Formula	Symmetry	experiment	Method	Formation enthalpy [eV per atom]
antifluorite Na2Se	Fm-3m	formation enthalpy -342 kJ/mol (298 K, thermochemical tables)	DFT-PBE	-1.07
Pb2O3	P21/c	formation enthalpy -491.7 kJ/mol, or -1.019 eV/atom (298 K)	r2SCAN0	-1.01
CsGeI3	R3m	-	HSEsol	-0.90
Pt5Se4	P2_1/c, #14	formation enthalpy -58 kcal/mol (298 K)	SCAN	-0.44
ZnBr2	I4_1/acd, #142	formation enthalpy -328 kJ/mol, or -1.13 eV/atom (298 K)	optB86b-vdW	-0.87
half-Heusler ZnLiP	-	-	optB86b-vdW	-0.57
Cu3Ba2NaS5	C2/m, #12	-	HSE06+D3	-1.26
bytízite (Cu3SbSe3)	-	formation enthalpy -164 kJ/mol (298 K, EMF)	MS2	-0.08
fluorite CdF2	-	formation enthalpy -700 kJ/mol (298 K, thermochemical tables)	vdW-DF3-opt2	-2.30
chalcopyrite ZnGeAs2	I-42d, #122	formation enthalpy -73.2 kJ/mol	DFT-r2SCAN	-0.23
Eu9MgB20O41S2	P63/m	-	r2SCAN+rVV10	-2.92
CrP4	C2/c, #15	-	BEEF-vdW	-0.26